With HSE06 hybrid DFT, we obtain for K2 Na1 O6 Os1 (space group No. 42) a calculated E_gap of 2.72 eV.
With HSEsol, we obtain for Ag2 Br4 Sr1 (space group No. 12) a calculated E_gap of 3.59 eV.
With DFT (PBE), we obtain for C14 Laves phase EuMg₂ a calculated E_gap of 0.00 eV.
With HSEsol, we obtain for InBr (indium(I) bromide) (space group No. 221) a calculated E_gap of 1.24 eV. Experiment gives InBr (Cmcm) a band gap of 2.13 eV (an indirect exciton gap, at 2 K, by wavelength-modulated absorption, on a single crystal).
With HSE06 hybrid DFT, we obtain for Au1 K1 O2 Tl2 (space group No. 58) a calculated E_gap of 1.11 eV.
With HSE06 hybrid DFT, we obtain for CsAcMo2O8 (space group P-3m1) a calculated E_gap of 5.95 eV.
Calculations on Al1 F6 Y1 (space group No. 74) with r2SCAN meta-GGA yield a calculated E_gap of 8.35 eV.
With DFT (PBE), we obtain for Rb2MgBeF6 (space group Fm-3m) a calculated E_gap of 7.02 eV.
Calculations on Br7 Pd1 Si1 (space group No. 2) with HSE06 hybrid DFT yield a calculated E_gap of 1.39 eV.
Calculations on NaNbCl₆ (sodium hexachloroniobate) (space group No. 5) with HSE06 hybrid DFT yield a calculated E_gap of 3.30 eV.
Calculations on Mg3 Ni1 Sc3 Si2 (space group No. 189) with r2SCAN meta-GGA yield a calculated E_gap of 0.00 eV.
With GW (G0W0 from r2SCAN), we obtain for Ba1 Cl6 Sr2 (space group No. 71) (start: r²SCAN) a calculated E_gap of 8.13 eV.
With HSE06 hybrid DFT, we obtain for Yb2Mg(BO3)2 (space group R-3m) a calculated E_gap of 2.50 eV.
Calculations on Cl2 Hg3 O2 (space group No. 14) with HSE06 hybrid DFT yield a calculated E_gap of 1.31 eV.
With HSE06 hybrid DFT, we obtain for Cu1 La1 S2 (space group No. 14) a calculated E_gap of 2.18 eV.
Calculations on As2 K2 Ni1 (space group No. 63) with HSE06 hybrid DFT yield a calculated E_gap of 0.00 eV.
With r2SCAN+rVV10, we obtain for Rb2Zn3Te4 (space group Ibam) a calculated E_gap of 2.08 eV.
With HSE06 hybrid DFT, we obtain for Bi1 In5 Sb4 (space group No. 82) a calculated E_gap of 0.00 eV.
Calculations on CaTa₂O₆ (calcium metatantalate) (space group No. 123) with HSE06 hybrid DFT yield a calculated E_gap of 3.58 eV. Experiment gives CaTa2O6 (phase not stated) a band gap of 4.0 eV.
Calculations on SOBr2 (space group P21/c) with r2SCAN+D4 yield a calculated E_gap of 2.81 eV.
With HSE06 hybrid DFT, we obtain for TlBa2O3Br (space group P-6m2) a calculated E_gap of 2.63 eV.
Calculations on F8 I2 Pb5 (space group No. 160) with r2SCAN+rVV10 yield a calculated E_gap of 3.18 eV.
Calculations on double perovskite Sr₂AlSbO₆ with HSE06 hybrid DFT yield a calculated E_gap of 4.13 eV.
Calculations on ordered Cs₀.₅Li₀.₅VCl₃ (space group No. 187) with r2SCAN+rVV10 yield a calculated E_gap of 2.59 eV.